Computed values

Ti3WRu2 (P4/mmm) was studied in HISS, where its theoretical band gap equals 0.0 eV.

Within r2SCAN, CuInSiTe4 (I-4) (remark: doubtful) is found to have a mean electron mass of 0.26 electron masses.

Within HSE06, PbHgSeTe (P-6m2) is found to have a density of states within about 0.2 eV of the Fermi level of 0.087 states/eV per atom.

Rb4SiCN4 (C2/m) (constrained to the K4SiCN4 lattice) was studied in HLE17, where its theoretical smallest direct gap equals 2.225 eV.

CsCl-type AuZn was studied in RPA@r2SCAN, where its energy of formation equals -0.2 eV per atom. Experimentally, it has a formation enthalpy of -46.1 kJ/mol, or -0.239 eV/atom (298 K).

PbSnTeSe (P21/m) was studied in r2SCAN, where its lattice constant a equals 7.677 Å, its lattice constant b equals 4.438 Å, its lattice constant c equals 7.706 Å, its density equals 7.145 g/cm³, its mean distance to the nearest neighbour equals 3.055 Å and its β of the conventional cell equals 109.5 °.

Au3Sn6BiSb2 (C2/m) ([001] axis strained uniaxially by -1.5%) was studied in r2SCAN, where its longest distance from Sn to its first shell of neighbours equals 3.147 Å.

Within r2SCAN, CaIn2O4 (Fd-3m) is found to have a lowest optical phonon at the zone centre (negative if imaginary) of 94.35 cm⁻¹, a mean electronic relative permittivity of 3.715, a long-wavelength refractive index (mean over directions) of 1.927 and a birefringence (extraordinary less ordinary index) of 0.000.

Within r2SCAN+rVV10, Fe2CoPtNi2 (P4mm) (-0.8% biaxial strain in the (110) plane) is found to have a volume of 12 Å³ per atom.

Rb2SnH6 (Fm-3m) was studied in PBEsol, where its elastic constant C44 equals 8.68 GPa, its Poisson's ratio (Hill average) equals 0.273, its longitudinal speed of sound in a polycrystal equals 2.775 km/s, its transverse speed of sound in a polycrystal equals 1.550 km/s and its elastic Debye temperature equals 201.9 K.

Within LDA, Rb2VCl3F (Immm) (+1.6% uniaxial strain along [001]) (remark: not the ground state) is found to have a largest spin moment on one atom of 3.055 μB.

BaPbBiTaO6 (Cm) was studied in SevenNet-0 (machine-learned potential) (remark: without LO-TO splitting), where its top optical phonon equals 742 cm⁻¹.

CsKTl2Pb2 (P4mm) was studied in WC (remark: doubtful), where its density of states within about 0.2 eV of the Fermi level equals 0.339 states/eV per atom.

Within LDA, K2N2Cl (C2/m) is found to have a density of states within about 0.4 eV of the Fermi level of 0.490 states/eV per atom.

CsKNa2Se2 (P4mm) was studied in HSE06, where its theoretical band gap equals 2.8 eV.

CdZn3Se4 (Pm) (constrained to the MgZn3Se4 lattice) was studied in evGW@r2SCAN, where its theoretical smallest direct gap equals 2.626 eV. Experiment gives CdZn3Se4 (alloy, F-43m) a band gap of 2.46 eV (film, 15 K, photoluminescence).